{"compound": "CaAu2In", "space_group": "Fm-3m", "method": "rMS-RPBEl", "mean density of states in a window of roughly ±0.4 eV centred on E_F [states/eV per atom]": 0.353}
{"compound": "MgN6Sc5(010) slab", "space_group": "C2/m, No. 12", "system": "14.2-Å-thick slab", "method": "PET-OMAD-S (machine-learned potential)", "surface energy [J/m^2]": 2.82}
{"compound": "L12 Pt3Pb", "space_group": "Pm-3m", "method": "BEEF-vdW", "ν (Hill average)": 0.369, "longitudinal acoustic velocity (polycrystalline average) [km s⁻¹]": 3.366, "v_t (polycrystal) [km s⁻¹]": 1.531, "Θ_D (elastic) [K]": 195.9}
{"compound": "HInS", "space_group": "P-1, No. 2", "system": "arsenic-for-sulfur substitution (As_S), site fraction 1/8", "method": "rVV10", "net μ_spin per cell [μ_B]": 0.978, "highest spin magnetic moment among all atomic sites [μ_B]": 0.217}
{"compound": "Hf3N8Sc2Zr3", "space_group": "Fmmm, No. 69", "method": "LAK", "mean density of states in a window of roughly ±0.4 eV centred on E_F [states/eV per atom]": 0.282}
{"compound": "chalcopyrite AlCuS2", "space_group": "I-42d, No. 122", "system": "tellurium-for-sulfur substitution (Te_S), site fraction 1/16", "experiment": "undoped AlCuS2 (I-42d): band gap 3.5 eV (optical absorption and thermoreflectance)", "method": "TASK", "theoretical widest DOS gap near the Fermi level E_F [eV]": 2.548, "theoretical E_LUMO − E_HOMO [eV]": 2.548}
{"compound": "La3RhIn3Sn2", "space_group": "P-62m", "method": "r²SCAN", "length of lattice vector a [Å]": 7.766, "cell parameter along the c axis [Å]": 4.628, "mass per unit volume [g/cm3]": 7.566, "⟨d_NN⟩ [Å]": 2.989, "shortest interatomic contact [Å]": 2.915}
{"compound": "D024 ZrPd3", "space_group": "P63/mmc", "system": "(0001) surface, 16.1 Å film", "method": "r²SCAN", "mean density of states in a window of roughly ±0.2 eV centred on E_F [states/eV per atom]": 0.171}
{"compound": "Cd3MgO6Zn2", "space_group": "R3, No. 146", "system": "neutral vacant oxygen site (Va_O) (site 4 of 4), 24-atom supercell", "method": "r²SCAN", "average outward relaxation of the first-neighbor shell around the defect [Å]": -0.186, "max. displacement of host atoms [Å]": 0.288}
{"compound": "Hf2N6ScZr3(010) slab", "space_group": "C2/m, No. 12", "system": "14.4-Å-thick slab", "method": "r²SCAN", "surface energy [J/m^2]": 3.05}
{"compound": "MoO6Sn2", "space_group": "P4_2/mnm, No. 136", "method": "r²SCAN+D3(BJ)", "highest spin magnetic moment among all atomic sites [μ_B]": 1.254}
{"compound": "Ag3Au2Pd2", "space_group": "C2/m, No. 12", "method": "GGA-PBEsol", "softest optical mode frequency at q = 0 (negative if unstable) [cm-1]": 78.89}
{"compound": "hcp Au", "space_group": "P63/mmc", "experiment": "a = 2.9, c = 4.88 Å (diffraction); Au (native gold, Fm-3m): density 19.3 g/cm³", "method": "r²SCAN", "length of lattice vector a [Å]": 2.899, "cell parameter along the c axis [Å]": 4.847, "mass per unit volume [g/cm3]": 18.54, "⟨d_NN⟩ [Å]": 2.899, "shortest interatomic contact [Å]": 2.899}
{"compound": "Co3CuNi4", "space_group": "P4mm, No. 99", "system": "platinum-for-nickel substitution (Pt_Ni) (next to 4 Cu and 8 Ni), 6.25% Pt doping", "method": "r²SCAN", "mean density of states in a window of roughly ±0.4 eV centred on E_F [states/eV per atom]": 0.899, "electron spin polarization in an energy window around E_F [%]": -69.03, "net μ_spin per cell [μ_B]": 33.24, "highest spin magnetic moment among all atomic sites [μ_B]": 1.975}
{"compound": "BrRhTe", "space_group": "P2_1/m, No. 11", "method": "r²SCAN+rVV10", "remark": "doubtful: it includes the strain energy of another functional's geometry", "enthalpy of formation [eV/atom]": -0.59}
{"compound": "HfMgO6Y2", "space_group": "P2_1/c, No. 14", "system": "fluorine-for-oxygen substitution (F_O) (site 3 of 3), site fraction 1/24", "method": "HSE06", "ΔE_sub [eV]": 2.02}
{"compound": "PbSSnTe", "space_group": "P1, No. 1", "system": "selenium-for-tellurium substitution (Se_Te) (next to 2 Pb and 4 Sn), site fraction 1/8", "method": "B1WC", "remark": "doubtful", "theoretical widest DOS gap near the Fermi level E_F [eV]": 0.528, "theoretical E_LUMO − E_HOMO [eV]": 0.528}
{"compound": "CdMgTe2(110) slab", "space_group": "Pmc2_1, No. 26", "system": "7.9-Å-thick slab", "method": "r²SCAN", "surface energy [J/m^2]": 0.29}
{"compound": "IrMnPt2", "space_group": "P4/mmm, No. 123", "method": "HSE12s", "mean density of states in a window of roughly ±0.4 eV centred on E_F [states/eV per atom]": 0.543, "highest spin magnetic moment among all atomic sites [μ_B]": 4.454}
{"compound": "PtS3Se5Sn3", "space_group": "P3m1, No. 156", "system": "bismuth-for-platinum substitution (Bi_Pt), site fraction 1/4", "method": "optB86b-vdW", "remark": "doubtful: it includes the strain energy of another functional's geometry", "ΔE_sub [eV]": 0.90}
{"compound": "Ag2Au3Sn2", "space_group": "C2/m, No. 12", "method": "r²SCAN", "remark": "doubtful: it includes the strain energy of another functional's geometry", "enthalpy of formation [eV/atom]": 0.00}
{"compound": "BaGaPZn2", "space_group": "I4mm, No. 107", "system": "cesium-for-barium substitution (Cs_Ba), site fraction 1/5", "method": "r²SCAN", "mean density of states in a window of roughly ±0.4 eV centred on E_F [states/eV per atom]": 0.187}
{"compound": "Ca3RhSr", "space_group": "R-3m, No. 166", "system": "cadmium-for-calcium substitution (Cd_Ca), site fraction 1/21", "method": "HISS", "mean density of states in a window of roughly ±0.4 eV centred on E_F [states/eV per atom]": 0.611}
{"compound": "KP2RbZn2", "space_group": "P-3m1, No. 164", "method": "LDA", "remark": "doubtful: it includes the strain energy of another functional's geometry", "enthalpy of formation [eV/atom]": -0.41}
{"compound": "La6PtZn5", "space_group": "C2/m, No. 12", "method": "r²SCAN+D3(BJ)", "mean density of states in a window of roughly ±0.4 eV centred on E_F [states/eV per atom]": 0.775}
{"compound": "double perovskite AlNbO6Sr2", "system": "selenium-for-aluminum substitution (Se_Al), site fraction 1/4", "method": "HSE06", "remark": "doubtful", "net μ_spin per cell [μ_B]": 1}
{"compound": "MoTa5W4", "space_group": "P4/mmm, No. 123", "method": "PET-OMAD-S (machine-learned potential)", "bulk elastic modulus [GPa]": 229}
{"compound": "MgSnN2", "space_group": "Pna21", "system": "(100) surface, 5.9 Å film", "method": "HISS", "conduction band minimum below the vacuum level [eV]": 3.85}
{"compound": "Ag5Al2", "space_group": "I4/mmm", "system": "(110) surface, 4.3 Å film", "method": "r²SCAN", "⟨d_NN⟩ [Å]": 2.672, "vertical distance between the film's topmost and bottommost nuclei [Å]": 2.416, "shortest interatomic contact [Å]": 2.635}
{"compound": "Al2Si2Yb(11-20) slab", "space_group": "P-3m1, No. 164", "system": "4.1-Å-thick slab", "method": "MS-PBEl", "remark": "4f levels left out", "theoretical band gap [eV]": 0.81}
{"compound": "GeY", "space_group": "Pnma, No. 62", "system": "indium-for-germanium substitution (In_Ge), site fraction 1/16", "method": "GGA-PBEsol", "mean density of states in a window of roughly ±0.4 eV centred on E_F [states/eV per atom]": 0.514}
{"compound": "BrCa4Cl3F2H2", "space_group": "Fmm2, No. 42", "method": "rVV10", "volume [Å3/atom]": 17.7}